Calculated properties

Ca₃CuIrO₆ (space group C2/c, monoclinic) / DFT (r2SCAN) / field gradient Vzz (Ir) -27.1 ×10²¹ V/m² / field gradient's asymmetry (Ir) 0.50
Na₂AcIrO₆ (space group P2₁/c, monoclinic), 193Ir Mössbauer spectroscopy / DFT (r2SCAN) / quadrupole splitting (Ir) 2.21 mm/s / field gradient Vzz (Ir) 13.1 ×10²¹ V/m² / field gradient's asymmetry (Ir) 0.78
Rh₅Pd₂Pt₅ (space group C2/m, monoclinic) / r2SCAN + SOC / orbital moments (spins along b, Pd) 0.018 μB / orbital moments (spins along [1 0 −0.05], Pd) 0.024 μB
BiTa₇O₁₉ (space group P6̄c2, hexagonal), W substitutional on Ta, defect on 2c at 1/3, 2/3, 0, in the growth limit where it forms most readily / r2SCAN with HSE06 band edges / formation energy with Fermi level in mid gap -0.45 eV
cubic samarium oxide / DFT (r2SCAN) / formation energy -3.7 eV/atom; vs lab value: formation enthalpy = -1827 kJ/mol (powder, 298.15 K, calorimetry)
rhombohedral perovskite lanthanum aluminate, Ca substitutional on La adjacent to a Ca substitutional on La / PBE0 / metastable transition level above valence band (-1/-2) 0.86 eV
Ti₁₁Ir₄Zn₉ (space group Cmmm, orthorhombic), 193Ir Mössbauer spectroscopy / DFT (r2SCAN) / quadrupole splitting (Ir) -3.10 mm/s / field gradient Vzz (Ir) -19.5 ×10²¹ V/m² / field gradient's asymmetry (Ir) 0.43
CaAuGa₂ (space group Cmcm, orthorhombic) / DFT (r2SCAN) / quadrupole coupling size (Au) 110 MHz / highest NQR line (Au) 56.8 MHz
La₈Ru₂In (space group C2/m, monoclinic) / DFT (r2SCAN) / field gradient Vzz (Ru) 6.83 ×10²¹ V/m² / field gradient's asymmetry (Ru) 0.77 / quadrupole coupling size (Ru) 75.9 MHz / highest NQR line (Ru) 20.9 MHz / field gradient Vzz (In) 3.51 ×10²¹ V/m² / field gradient's asymmetry (In) 0.64
Sc2Pd9Pt (space group P4/mmm) / DFT (r2SCAN) / field gradient Vzz (Pt) -8.23 ×10²¹ V/m² / field gradient's asymmetry (Pt) 0.00
Y₂TiIr₃ (space group P6₃/mmc, hexagonal) / DFT (r2SCAN) / field gradient Vzz (Ir) 31.3 ×10²¹ V/m² / field gradient's asymmetry (Ir) 0.31 / quadrupole coupling size (Ir) 618 MHz / highest NQR line (Ir) 314 MHz
Yb₃AuIn₃Ge₂ (space group P6̄2m, hexagonal) / DFT (r2SCAN) / field gradient Vzz (Au) -1.99 ×10²¹ V/m² / field gradient's asymmetry (Au) 0.00 / quadrupole coupling size (Au) 26.3 MHz / highest NQR line (Au) 13.2 MHz
MgZrWO₆ (space group P4₂nm, tetragonal), T = 300 K / DFT (r2SCAN) / frequency below which heat is carried in 100 nm grains (50%) 81 cm-1 / frequency below which heat is carried in 100 nm grains (90%) 259 cm-1
La₄AuSe₂S (space group P2/m, monoclinic) / r2SCAN+rVV10 / field gradient Vzz (Au) -23.4 ×10²¹ V/m² / field gradient's asymmetry (Au) 0.72 / quadrupole coupling size (Au) 309 MHz / highest NQR line (Au) 167 MHz
Pd₆Pt₂Au₃ (space group P1̄, triclinic) / DFT (r2SCAN) / field gradient Vzz (Pt) -4.00 ×10²¹ V/m² / field gradient's asymmetry (Pt) 0.15
La3Rh2IrSn3 (space group P-62m) / DFT (r2SCAN) / field gradient Vzz (Ir) -1.30 ×10²¹ V/m² / field gradient's asymmetry (Ir) 0.00 / quadrupole coupling size (Ir) 25.6 MHz / highest NQR line (Ir) 12.8 MHz
CaYNiSe3 (space group C2/m) / DFT (r2SCAN) / theoretical band gap 0.0 eV
EuCu₂Ge₂ (space group I4/mmm, tetragonal) / r2SCAN+U / Curie Weiss temperature -39 K; vs lab value: Curie-Weiss temperature = -20 K
Nb₂Au (space group Fmmm, orthorhombic) / DFT (r2SCAN) / quadrupole coupling size (Au) 247 MHz / highest NQR line (Au) 132 MHz
Ba₂Mg₆RhZn (space group R3̄m, rhombohedral) / DFT (r2SCAN) / field gradient Vzz (Ba) -6.15 ×10²¹ V/m² / field gradient's asymmetry (Ba) 0.00 / quadrupole coupling size (Ba) 35.1 MHz / highest NQR line (Ba) 17.6 MHz / field gradient Vzz (Mg) -2.45 ×10²¹ V/m² / field gradient's asymmetry (Mg) 0.13
Ta8Mn (space group I4/mmm) / DFT (r2SCAN) / Curie Weiss temperature 585 K
KAuPSe₂S (space group C2/m, monoclinic) / r2SCAN+rVV10 / field gradient Vzz (Au) -47.6 ×10²¹ V/m² / field gradient's asymmetry (Au) 0.05
FrPoF6 (space group R-3m) / DFT (r2SCAN) / electron density of states mass 4.7 m_e / effective density of conduction states at 300 K 2.6e+20 per cm³ / hole mass 21 m_e / hole density of states mass 17 m_e / effective density of valence states at 300 K 1.7e+21 per cm³
ZnSnP₁₄ (space group Pnma, orthorhombic) / r2SCAN + SOC (remark: The undoped crystal's own electrons and holes change the coefficient by 10 μV/K or more up to 10¹⁸ per cm³ at 900 K, and the second set's often at heavier doping and lower temperature too. Those values hang on the gap, and on giving electrons and holes the same relaxation time. r2SCAN usually makes a gap too narrow. In the DFT code and without spin-orbit coupling, HSE06 gives these bands a gap of 1.88 eV) / undoped conductivity over relaxation time (600 K) 1.1e-05 ×10¹⁸ per Ω m s
Ba₂CoIr₃O₁₂ (space group C2/m, monoclinic) / r2SCAN+U / universal anisotropy index 0.21
FeCu2Al3 (space group P4/mmm) / r2SCAN + SOC / magnetic anisotropy constant 0.077 MJ/m³ / magnetic anisotropy energy 0.036 meV per magnetic atom
AgMgP₂O₇ (space group C2, monoclinic) / DFT (r2SCAN) / rms displacement along one axis at 298 K (Ag) 0.097 Å / rms displacement along one axis at 298 K (Mg) 0.081 Å / rms displacement along one axis at 298 K (P) 0.066 Å / rms displacement along one axis at 298 K (O) 0.093 Å
Zr₄FeGa (space group P4/mcc, tetragonal) / DFT (r2SCAN) / mean spins by Hirshfeld partitioning (Fe) 2.02 μB
ordered CaTe₀.₈S₀.₂ (space group Immm, orthorhombic) / r2SCAN + SOC / undoped Seebeck coefficient (a, 900 K) -13 μV/K
Bi₄Cu₄S₉ (space group Pnma, orthorhombic), S vacancy, Wyck. 4c, x/a = 0.19, y/b = 0.25, z/c = 0.25 / DD-RSH-CAM (remark: further charges may be stable) / transition level above valence band (0/-2) 1.36 eV / transition level below conduction band (0/-2) 0.38 eV
Sc₆IrZn₅ (space group Cmmm, orthorhombic), 193Ir Mössbauer spectroscopy / DFT (r2SCAN) / quadrupole splitting (Ir) 0.33 mm/s / field gradient Vzz (Ir) 1.94 ×10²¹ V/m² / field gradient's asymmetry (Ir) 0.84
ZrFe4Ge2 (space group Pnnm) / r2SCAN + SOC / magnetic anisotropy constant 0.42 MJ/m³ / magnetic anisotropy energy 0.065 meV per magnetic atom / magnetic anisotropy field 0.91 T / magnetic hardness parameter 0.63 / bound on the energy product 263 kJ/m³